First-principles data

1. Mn5O8 [C2/m]: PBE0 largest atomic moment 4.13 μB, magnetisation 0.00 T, lead of parallel spins over the best other order -18 meV per magnetic atom [measured: ordered moment = 2.4 μB (for Mn, 9 K, neutron powder diffraction)]
2. Ca2NiOsO6 [P21/c]: r2SCAN meta-GGA largest atomic moment 1.58 μB, magnetisation 0.00 T, size of the spin polarisation at Fermi level 100 %, lead of parallel spins over the best other order -60 meV per magnetic atom [measured: saturation moment per atom = 0.048 μB (powder, 5 K, SQUID hysteresis loop to 5 T)]
3. Ti4VGe3 [I4/mcm]: r2SCAN meta-GGA largest atomic moment 0.90 μB, magnetisation 0.00 T, size of the spin polarisation at Fermi level 0.00 %, lead of parallel spins over the best other order -27 meV per magnetic atom
4. ScRh₂Pb [Fm3̄m, #225]: r2SCAN meta-GGA largest atomic moment 0.39 μB, magnetisation 0.13 T, size of the spin polarisation at Fermi level 28 %, lead of parallel spins over the best other order 15 meV per magnetic atom
5. Cr₉FeB₆ [I4/m, #87]: r2SCAN meta-GGA largest atomic moment 1.99 μB, magnetisation 0.00 T, size of the spin polarisation at Fermi level 0.00 %, lead of parallel spins over the best other order -14 meV per magnetic atom
6. Sr₃Fe₂O₅ [Immm, #71]: HSE06 hybrid DFT largest atomic moment 3.40 μB, magnetisation 0.00 T, lead of parallel spins over the best other order -106 meV per magnetic atom [measured: ordered moment = 2.76 μB (for Fe, at 1.4 K, by neutron diffraction, on a powder)]
7. Sc7Mn6Ge8 [I4/mmm]: r2SCAN meta-GGA largest atomic moment 3.59 μB, magnetisation 0.01 T, size of the spin polarisation at Fermi level 8 %, lead of parallel spins over the best other order -66 meV per magnetic atom
8. VFeCo₄Ga₂ [R3̄m, #166]: r2SCAN meta-GGA (remark: the magnetic order is undecided) largest atomic moment 3.08 μB, magnetisation 0.00 T, size of the spin polarisation at Fermi level 0.00 %, lead of parallel spins over the best other order -1 meV per magnetic atom
9. Co₄Pd₃ [I4/mmm, #139]: r2SCAN meta-GGA largest atomic moment 2.09 μB, magnetisation 1.14 T, size of the spin polarisation at Fermi level 62 %, lead of parallel spins over the best other order 10 meV per magnetic atom
10. Gd3CuO6 [Cmc21]: r2SCAN+U (remark: the magnetic order is undecided) largest atomic moment 6.86 μB, magnetisation 1.61 T, lead of parallel spins over the best other order -25 meV per magnetic atom
11. GeV₂O₆ [P1̄, #2]: r2SCAN+U (remark: the magnetic order is undecided) largest atomic moment 0.81 μB, magnetisation 0.25 T, lead of parallel spins over the best other order 0.0 meV per magnetic atom
12. Ni₆SiB [P4/mmm, #123]: r2SCAN meta-GGA (remark: the magnetic order is undecided) largest atomic moment 0.43 μB, magnetisation 0.20 T, size of the spin polarisation at Fermi level 66 %, lead of parallel spins over the best other order 1 meV per magnetic atom
13. Ti₂Fe₄Al₃ [P3̄m1, #164]: r2SCAN meta-GGA (remark: the magnetic order is undecided) largest atomic moment 1.29 μB, magnetisation 0.10 T, size of the spin polarisation at Fermi level 97 %, lead of parallel spins over the best other order -56 meV per magnetic atom
14. Mn₅Co₃ [P4/mmm, #123]: r2SCAN meta-GGA largest atomic moment 3.39 μB, magnetisation 0.49 T, size of the spin polarisation at Fermi level 68 %, lead of parallel spins over the best other order -138 meV per magnetic atom
15. Zr₃Fe₄Sn₄ [Pnma, #62]: r2SCAN meta-GGA largest atomic moment 2.77 μB, magnetisation 0.00 T, size of the spin polarisation at Fermi level 0.00 %, lead of parallel spins over the best other order -56 meV per magnetic atom
16. cubic SrCrO₃: r2SCAN meta-GGA largest atomic moment 1.59 μB, magnetisation 0.00 T, size of the spin polarisation at Fermi level 0.00 %, lead of parallel spins over the best other order -79 meV per magnetic atom [measured: SrCrO3 (tetragonal perovskite, P4/mmm): ordered moment = 0.8 μB (for Cr, minority tetragonal phase)]
17. Mn₁₂Ge₅ [R32, #155]: r2SCAN meta-GGA (remark: the magnetic order is undecided) largest atomic moment 3.72 μB, magnetisation 0.65 T, size of the spin polarisation at Fermi level 19 %, lead of parallel spins over the best other order -80.3 meV per magnetic atom
18. Rb₂WBr₆ [Fm3̄m, #225]: r2SCAN meta-GGA largest atomic moment 1.30 μB, magnetisation 0.00 T
19. BaMn₂As₂ [I4/mmm, #139]: r2SCAN meta-GGA largest atomic moment 3.94 μB, magnetisation 0.00 T, lead of parallel spins over the best other order -441 meV per magnetic atom [measured: ordered moment = 3.88 μB (for Mn, at 10 K, by neutron diffraction, on a powder)]
20. MoCr₂₂C₆ [Fm3̄m, #225]: r2SCAN meta-GGA largest atomic moment 2.31 μB, magnetisation 0.00 T, size of the spin polarisation at Fermi level 0.00 %
21. NiVO4 [C2/m]: r2SCAN+U (remark: the magnetic order is undecided) largest atomic moment 1.06 μB, magnetisation 0.17 T, size of the spin polarisation at Fermi level 100 %, lead of parallel spins over the best other order 1.9 meV per magnetic atom
22. LiNi₂Ir [Cmmm, #65]: r2SCAN meta-GGA largest atomic moment 0.46 μB, magnetisation 0.27 T, size of the spin polarisation at Fermi level 31 %, lead of parallel spins over the best other order 10 meV per magnetic atom
23. Li₂Mn₃TiO₈ [C2/m, #12]: r2SCAN+U largest atomic moment 3.33 μB, magnetisation 0.00 T, lead of parallel spins over the best other order -17 meV per magnetic atom
24. Sc₄Cu₂O [I4/mmm, #139]: r2SCAN meta-GGA (remark: the magnetic order is undecided) largest atomic moment 0.08 μB, magnetisation 0.08 T, size of the spin polarisation at Fermi level 30 %, lead of parallel spins over the best other order 1 meV per magnetic atom